Calculated properties

1. ScGe2SbTe5 (P3m1), under uniaxial strain of +0.8% in the [1-100] direction: rev-vdW-DF2 lattice constant a 4.237 Å, lattice constant c 17.02 Å, density 5.989 g/cm³, mean distance to the nearest neighbour 2.929 Å, shortest distance from Sb to its first shell of neighbours 2.972 Å, longest distance from Sb to its first shell of neighbours 3.266 Å
2. InSc2N3 (P-3m1): PBE lattice constant a 3.247 Å, lattice constant c 7.848 Å, density 5.720 g/cm³, mean distance to the nearest neighbour 2.267 Å, shortest distance from Sc to its first shell of neighbours 2.248 Å, longest distance from Sc to its first shell of neighbours 2.280 Å
3. SiCO4 (P2_1), (001) biaxial strain, ε = +2.4%: PBEsol lattice constant a 4.585 Å, lattice constant b 4.371 Å, lattice constant c 6.146 Å, density 2.806 g/cm³, mean distance to the nearest neighbour 1.455 Å, shortest distance from O to its first shell of neighbours 1.371 Å
4. Cs2Cr2Al2O7 (Imm2): PBE+U lattice constant a 5.728 Å, lattice constant b 8.893 Å, lattice constant c 9.927 Å
5. WTaIrPt (Pmm2), P = 12 GPa: r2SCAN lattice constant a 2.758 Å, lattice constant b 4.495 Å, lattice constant c 4.847 Å, density 20.78 g/cm³, mean distance to the nearest neighbour 2.731 Å, shortest distance from Ta to its first shell of neighbours 2.734 Å
6. vacancy-ordered double perovskite cesium titanium(IV) chloride, P = 2 GPa: r2SCAN lattice constant a 9.947 Å, density 3.552 g/cm³, mean distance to the nearest neighbour 2.607 Å, shortest distance from Cs to its first shell of neighbours 3.520 Å, longest distance from Cs to its first shell of neighbours 3.520 Å, change in volume -10.31 %; vs expt.: Cs2TiCl6 (Fm-3m) at ambient pressure: a = 10.24 Å, density = 3.28 g/cm³ (298 K)
7. lead metagermanate (Cm), under uniaxial strain of -2% in the [100] direction: LDA lattice constant a 13.34 Å, lattice constant b 2.970 Å, lattice constant c 7.236 Å, density 7.745 g/cm³, mean distance to the nearest neighbour 1.908 Å, shortest distance from O to its first shell of neighbours 1.734 Å; vs expt.: unstrained PbGeO3 (phase not stated): density = 6.54 g/cm³ (single crystal)
8. δ3-molybdenum mononitride, under uniaxial strain of -1% in the [0001] direction: PBE lattice constant a 5.757 Å, lattice constant c 5.609 Å, density 9.074 g/cm³, mean distance to the nearest neighbour 2.143 Å, shortest distance from Mo to its first shell of neighbours 2.131 Å, longest distance from Mo to its first shell of neighbours 2.216 Å; vs expt.: unstrained MoN (P63mc): a = 5.737, c = 5.619 Å (powder, neutron diffraction); unstrained MoN (hexagonal): density = 9.2 g/cm³ (298 K)
9. In2GaAlO6 (Cm), (100) biaxial strain, ε = -3.6%: r2SCAN lattice constant a 12.76 Å, lattice constant b 3.082 Å, lattice constant c 5.735 Å, density 6.237 g/cm³, mean distance to the nearest neighbour 1.911 Å, shortest distance from Al to its first shell of neighbours 1.738 Å
10. Cr4PtSi (Pccm): PBE lattice constant a 5.643 Å, lattice constant b 5.692 Å, lattice constant c 4.933 Å
11. ordered Ge0.5Si0.5O2 (P6_3), (0001) biaxial strain, ε = -3%: PBE lattice constant a 4.982 Å, lattice constant c 9.029 Å, density 2.818 g/cm³, mean distance to the nearest neighbour 1.644 Å, shortest distance from O to its first shell of neighbours 1.614 Å, longest distance from O to its first shell of neighbours 1.748 Å
12. ordered AlP0.25As0.75 (Pmm2): PBEsol lattice constant a 3.979 Å, lattice constant b 7.960 Å, lattice constant c 5.627 Å, density 3.388 g/cm³, mean distance to the nearest neighbour 2.417 Å